monoclinic SnGe₃Se₄ (space group P2₁/m, monoclinic) by LDA -> calculated band gap 0.44 eV
trigonal SnO₂ (stannic oxide) (space group P3₁21, trigonal) by HSE06@PBE -> calculated band gap 3.38 eV [measured: SnO2 (rutile, P42/mnm): band gap = 3.54 eV (298 K, direct)]
rhombohedral Bi₂SeTe₂ (space group R3m, rhombohedral) by LDA -> calculated band gap 0.30 eV [measured: Bi2SeTe2 (R-3m): band gap = 0.29 eV (maximum of Bi2Te3-Bi2Se3 alloy series, near this composition)]
GaN (gallium(III) nitride) by GW (G0W0@PBE) -> calculated band gap 2.60 eV [measured: band gap = 3.3 eV (wurtzite)]
monoclinic HfCl₄ (hafnium(IV) chloride) (space group P2/c, monoclinic) by r2SCAN -> calculated band gap 4.17 eV
rhombohedral CoAl (cobalt monoaluminide) (space group R3̄m, rhombohedral), (101̄0) facet, 5.4 Å thick by PBEsol -> calculated band gap 0.00 eV [measured: bulk CoAl (Pm-3m): band gap = 0 eV (metallic, no gap)]
SnPbS2, (110) film, about 12 Å thick ({100} on the underlying cubic axes), with Cd for the outermost Pb by PBE (remark: doubtful: so small a gap may close between the k-points) -> calculated band gap 0.04 eV
cubic BaHg (110) surface (space group Pm3̄m, cubic), 11.6 Å thick by PBE -> calculated band gap 0.00 eV [measured: bulk BaHg (CsCl type, Pm-3m): band gap = 0 eV (a metal, no gap)]
argutite (germanium oxide), (101) facet, 7.3 Å thick by PBE -> calculated band gap 2.19 eV [measured: bulk GeO2 (rutile, P42/mnm): band gap = 4.6 eV (single crystal, spectroscopic ellipsometry)]
monoclinic AgSe (010) surface (space group C2/c, monoclinic), 8.2 Å thick by LDA -> calculated band gap 0.00 eV
ZnGe2O5 (space group Cmcm) by HSE06@PBE -> calculated band gap 2.95 eV
CdIn4As4S (space group R3m) by PBE -> calculated band gap 0.00 eV